DFT results

α-Ti, under biaxial strain of -2.4% in the (10-10) plane
functional: AM05
remark: without LO-TO splitting
highest zone-center phonon: 228 cm⁻¹

Ca2AuCu (P4/mmm, #123)
functional: HSE06
remark: without LO-TO splitting
highest zone-center phonon: 191 cm⁻¹

IrCuAl3 (I4mm, #107)
functional: MACE-MPA-0 (machine-learned potential)
remark: without LO-TO splitting
highest zone-center phonon: 321 cm⁻¹

Ru2Co2PtNi (P4/mmm, #123)
functional: r²SCAN
remark: without LO-TO splitting
highest zone-center phonon: 248 cm⁻¹

Au2ZnGeTe2Se2 (P1, #1)
functional: PBEsol
remark: without LO-TO splitting
highest zone-center phonon: 253 cm⁻¹

Al4NP2As (Pmm2, #25), ε = +1% along [001], all other strain components zero
functional: PBEsol
remark: without LO-TO splitting
highest zone-center phonon: 512 cm⁻¹

Co2NiAl (P4/mmm, #123), -1% strain applied along the [110] axis
functional: HSE03
remark: without LO-TO splitting
highest zone-center phonon: 337 cm⁻¹

XA-type Fe2CoSi, under biaxial strain of +1.5% in the (001) plane
functional: HISS
remark: doubtful: the run may have ended in a false, metastable or unconverged electronic or spin state; without LO-TO splitting
highest zone-center phonon: 322 cm⁻¹

TiIr (Cmcm, #63)
functional: HSE06
remark: without LO-TO splitting
highest zone-center phonon: 326 cm⁻¹

Hg3In3As2PSe3 (Cm, #8), under biaxial strain of +3% in the (010) plane
functional: PET-MAD-S 1.6 (machine-learned potential)
remark: without LO-TO splitting
highest zone-center phonon: 301 cm⁻¹

wurtzite CdO (P6_3mc, #186)
functional: r²SCAN
remark: without LO-TO splitting
highest zone-center phonon: 436 cm⁻¹
observed: CdO (rocksalt, Fm-3m): highest zone-centre phonon = 262 cm⁻¹ (infrared measurements)

HgPtCl6 (C2/m, #12), +3% strain applied along the [001] axis
functional: HSE06+D3
remark: without LO-TO splitting
highest zone-center phonon: 345 cm⁻¹

Mn2AlPb (I4mm, #107), at the lattice parameters of Mn2AlGe
functional: PET-OMat-S (machine-learned potential)
remark: without LO-TO splitting
highest zone-center phonon: 449 cm⁻¹

MgCd3HgSe5 (R3m, #160)
functional: PET-OMat-S+D3(BJ) (machine-learned potential)
remark: without LO-TO splitting
highest zone-center phonon: 298 cm⁻¹

NaBC (P6_3/mmc, #194), under biaxial strain of -1.5% in the (0001) plane
functional: PBEsol
remark: without LO-TO splitting
highest zone-center phonon: 1135 cm⁻¹

AgAlO2 (I-42d, #122)
functional: MACE-MPA-0+D3(BJ) (machine-learned potential)
remark: without LO-TO splitting
highest zone-center phonon: 792 cm⁻¹
observed: AgAlO2 (3-layer polytype, R-3m): highest zone-centre phonon = 711 cm⁻¹ (powder, Raman)

Na4H2O2BrCl (Pm), -3% uniaxial strain along [010]
functional: CAM-B3LYP
remark: without LO-TO splitting
highest zone-center phonon: 3821 cm⁻¹

ordered Ge0.2Si0.8 (I-4m2, #119), 1 GPa
functional: PBEsol
remark: without LO-TO splitting
highest zone-center phonon: 499 cm⁻¹

pyrite-type NiS2 (Pa-3, #205)
functional: r²SCAN
remark: without LO-TO splitting
highest zone-center phonon: 435 cm⁻¹
observed: highest zone-centre phonon = 490 cm⁻¹ (Raman)

AgCNS (Pnnm, #58), under biaxial strain of +0.75% in the (001) plane
functional: r²SCAN
remark: without LO-TO splitting
highest zone-center phonon: 2178 cm⁻¹
observed: unstrained AgCNS (C2/c): highest zone-centre phonon = 2150 cm⁻¹ (powder, Raman)

Cs2NaCdF6 (Fm-3m), +2.4% biaxial strain in the (001) plane
functional: r²SCAN
remark: without LO-TO splitting
highest zone-center phonon: 413 cm⁻¹

Zr3Ag2PdAl3 (P-62m, #189)
functional: SevenNet-l3i5 (machine-learned potential)
remark: without LO-TO splitting
highest zone-center phonon: 334 cm⁻¹

InTaO4 (Cmmm)
functional: PBEsol
remark: without LO-TO splitting
highest zone-center phonon: 795 cm⁻¹
observed: InTaO4 (P2/c): highest zone-centre phonon = 829 cm⁻¹ (powder, Raman scattering)

InAgSSe (R-3m, #166)
functional: r²SCAN
remark: without LO-TO splitting
highest zone-center phonon: 268 cm⁻¹